Calculations on a (010)-oriented WTaSi4 surface (space group Cmmm) (15.9 Å slab) with revPBE yield a work function of 4.2 eV.
Calculations on a (010)-oriented TiZrN surface (space group Cmmm) (7.7 Å slab) with LDA yield a work function of 3.6 eV.
Calculations on a freestanding sheet of WNbSe4 with rSCAN yield a work function of 5.5 eV.
With PBEsol, we obtain for the (100) surface of Ti3CN2 (space group C2/m) (13.5 Å film) a work function of 3.7 eV.
With PBEsol, we obtain for the (010) surface of CoWP (space group Pnma) (7.5 Å film) a work function of 4.9 eV.
With PBE, we obtain for a (110) surface slab of nickel monoaluminide (NiAl) (~8 Å thick, outermost Al replaced by Si) a work function of 4.9 eV.
In experiments on Zr (P63/mmc), the work function is 4.1 eV (thermionic emission). Calculations on the (0001) surface of ω-Zr (space group P6/mmm) (8.3 Å film) with AM05 yield a work function of 2.6 eV.
Calculations on a (101)-oriented surface of tungsten hemiboride (W2B) (space group I4/mcm) (9.0 Å slab) with PW91 yield a work function of 4.4 eV.
Calculations on a (110)-oriented B2 RuZr surface (13.7 Å slab) with PBE yield a work function of 4.2 eV.
Calculations on the (10-10) surface of HfZrN2 (space group R-3m) (3.7 Å film) with PBE yield a work function of 2.8 eV.
Calculations on a (100)-oriented SnNiCu2 surface (space group Pmn21) (4.3 Å slab) with PBE yield a work function of 4.4 eV.
Calculations on a (001)-oriented Al5GaTi6 surface (space group C2/m) (11.8 Å slab) with PW91 yield a work function of 3.8 eV.
With r2SCAN, we obtain for a (110) surface slab of VScSi4 (~8 Å thick, indexed on the ordered crystal's axes, outermost Sc replaced by La) (remark: doubtful: the cells may differ in a second way, such as a distortion that only some of them made, so their differences needn't come from the stated change) a work function of 3.3 eV.
Experimentally, NbSe2 (P63/mmc) has a work function of 5.9 eV. Calculations on a sheet of NbSe2 (space group P63/mmc) (2 layers) with optB88-vdW yield a work function of 5.8 eV.
With PBE, we obtain for a (110)-oriented InAgPdLi surface (space group F-43m) (6.8 Å slab) a work function of 4.2 eV.
Calculations on a (11-20)-oriented NbTaCN surface (space group R-3m) (4.7 Å slab) with PBEsol yield a work function of 4.2 eV.